Simulation summary

- ordered Mg0.5Hg0.5O [R-3m, No. 166]: PBEsol+D3(BJ) calculated smallest direct gap 2.264 eV
- V2CdZnCu2O8 [C2/m, No. 12], +1.5% equibiaxial strain in (001): r2SCAN meta-GGA (remark: without LO-TO splitting) maximum zone-center phonon frequency (no LO-TO splitting) 837 cm⁻¹
- intermetallic Cu3Sn [P6_3/mmc, No. 194], +3% equibiaxial strain in (11-20): r2SCAN+rVV10 density of states N(E) averaged over approximately EF ± 0.2 eV 0.273 states/eV per atom, strain energy 11.24 meV atom⁻¹, mean in-plane normal stress in the tension-positive convention 4.600 GPa
- intermetallic SrCuZn [P4/nmm, No. 129]: r2SCAN+rVV10 formation energy -0.10 eV per atom
- Rh2ZnSi [P4/mmm]: HSE06 hybrid DFT lowest Γ-point phonon frequency excluding acoustic modes (imaginary reported as negative) 88.10 cm⁻¹
- L12 Ni3Mn, +1.6% equibiaxial strain in (001): HSE12s calculated band gap Eg 0.00 eV [experiment: unstrained Ni3Mn (ordered fcc, Pm-3m): band gap = 0 eV (metallic, no gap)]
- CaLa2Zn3 [P4/mmm]: r2SCAN+SOC density of states N(E) averaged over approximately EF ± 0.2 eV 0.757 states/eV per atom
- intermetallic PtCu [P4/nmm, No. 129]: r2SCAN meta-GGA volume per atom 13.4 Å³/atom
- rock-salt sodium bromide [Fm-3m, No. 225]: DFT-LDA aggregate compressional wave velocity VP 3.605 km/s, transverse sound velocity vt of the polycrystalline aggregate 2.010 km/s, Debye characteristic temperature from elastic data 230.2 K [experiment: longitudinal speed of sound = 3.284 km/s (298 K), transverse speed of sound = 1.928 km/s (rock salt, 298 K, Hill average of single-crystal elastic constants, ultrasonic pulse), Debye temperature = 224 K (NaCl structure, from elastic constants, near 0 K)]
- Zn3Mg2Se3S2 [Cm, No. 8]: DFT-LDA average electron effective mass 0.15 m_e
- NaMoAl2F6 (sodium molybdenum aluminum fluoride) [Fm-3m, No. 225]: SevenNet-0 (machine-learned potential) volume per atom 16.1 Å³/atom
- SrB2Te4 [Cccm]: revPBE0 volume per atom 29.6 Å³/atom
- Na2AgCl3 (sodium silver chloride) [Immm, No. 71], (001) biaxial strain, ε∥ = +2%, ε⊥ = 0: r2SCAN meta-GGA strain energy 3.874 meV atom⁻¹, mean in-plane normal stress in the tension-positive convention 1.362 GPa
- MgPb2HgTe4 [Pm], on the lattice of MgCd2HgTe4: r2SCAN meta-GGA average distance from each atom to its closest neighbor 3.032 Å, ⟨dNN⟩ (Pb site, 4-fold coordination) 3.216 Å
- Ti2SiGeTe2 [P-4m2, No. 115]: DFT (PBEsol) crystallographic density Dx 6.679 g cm⁻³, average distance from each atom to its closest neighbor 2.682 Å, mean bond length at the Ge site for 8-fold coordination 2.626 Å, mean bond length at the Si site for 8-fold coordination 2.626 Å
- intermetallic Ni2Cu2Al [I4/mmm, No. 139], (001) biaxial strain, ε∥ = +2%, ε⊥ = 0: DFT (PBEsol) lowest Γ-point phonon frequency excluding acoustic modes (imaginary reported as negative) 154.6 cm⁻¹
- B6P (boron subphosphide) [R-3m, No. 166]: DFT (PBEsol) volume per atom 8.7 Å³/atom
- AuK5O2Te [P4/mmm, No. 123]: HSE03+SOC calculated band gap Eg 2.09 eV
- TiAl2 [P2/m]: PET-MAD-S 1.6 (machine-learned potential) volume per atom 16.1 Å³/atom [experiment: TiAl2 (Cmmm): volume = 16.09 Å³/atom (diffraction)]
- B3AlN3As [Pm, No. 6]: DFT-LDA density of states N(E) averaged over approximately EF ± 0.4 eV 0.147 states/eV per atom
- ThAgLiK2O4 [Cm, No. 8]: r2SCAN meta-GGA (remark: doubtful) hole effective mass mh* harmonically averaged over directions 3.995 m_e
- SrInO6I [P312]: DFT-LDA calculated smallest direct gap 2.316 eV
- PbCs2Se2O8 [R-3m, No. 166]: HSE06+BSE binding energy Eb of the lowest-energy direct exciton 1.510 eV, energy of the first bright exciton 4.076 eV, refractive index at 589 nm including excitonic effects 1.929
- chalcopyrite AgTlSe2 [I-42d]: DFT (PBEsol) (remark: without LO-TO splitting) maximum zone-center phonon frequency (no LO-TO splitting) 177 cm⁻¹